Simulation summary

According to WC, rhombohedral NbTi$_{7}$C$_{4}$ (space group R3m) has a density of states within about 0.4 eV of the Fermi energy of 0.563 states/eV per atom.
In the lab, Fe3P (I-4) shows an ordered moment of 1.25 μB (for Fe, neutron diffraction). According to r2SCAN, schreibersite (Fe$_{3}$P) has a density of states within about 0.4 eV of the Fermi energy of 0.637 states/eV per atom, a spin polarization near E$_{F}$ of -52.87 % and a largest local magnetic moment (spin contribution) of 2.747 Bohr magnetons.
At the PBE level, tetragonal Al$_{8}$Ru$_{4}$Y (space group I4/mmm) shows a density of states within about 0.4 eV of the Fermi energy of 0.711 states/eV per atom.
According to PBEsol, tetragonal NiSrBaAsO$_{6}$ (space group P4/nmm) (remark: doubtful) has a density of states within about 0.4 eV of the Fermi energy of 0.426 states/eV per atom.
In the lab, MnCuSb (cubic half-Heusler, F-43m) shows an ordered moment of 3.9 μB (for Mn). At the PBEsol level, tetragonal MnCuSb (space group I-4m2) shows a density of states within about 0.4 eV of the Fermi energy of 0.376 states/eV per atom and a largest local magnetic moment (spin contribution) of 3.912 Bohr magnetons.
According to LDA, tetragonal CrN (space group I4/mmm) (remark: doubtful) has a density of states within about 0.4 eV of the Fermi energy of 0.776 states/eV per atom.
According to LDA, Ta2Nb2MoWN6 (space group P-6) has a density of states within about 0.4 eV of the Fermi energy of 0.414 states/eV per atom.
At the RPBE level, tetragonal Co$_{9}$WTaTi (space group P4mm) shows a density of states within about 0.4 eV of the Fermi energy of 0.973 states/eV per atom.
At the PBE level, orthorhombic TiZrGe$_{2}$Se$_{8}$ (space group Immm) shows a density of states within about 0.4 eV of the Fermi energy of 0.447 states/eV per atom.
According to PBEsol, trigonal Ga$_{6}$PAs$_{3}$Sb$_{2}$ (space group P3m1) (fixed In$_{6}$PAs$_{3}$Sb$_{2}$ cell) has a density of states within about 0.4 eV of the Fermi energy of 0.472 states/eV per atom.
According to PBEsol, orthorhombic Pb$_{2}$Si$_{2}$CGe$_{3}$ (space group Cmm2) (fixed Sn$_{2}$Si$_{2}$CGe$_{3}$ cell) has a density of states within about 0.4 eV of the Fermi energy of 0.080 states/eV per atom.
At the PBE level, monoclinic Co$_{4}$SrBa$_{3}$O$_{12}$ (space group Pm) (ferromagnetic order) shows a density of states within about 0.4 eV of the Fermi energy of 0.439 states/eV per atom, a spin polarization near E$_{F}$ of -75.77 % and a largest local magnetic moment (spin contribution) of 0.799 Bohr magnetons.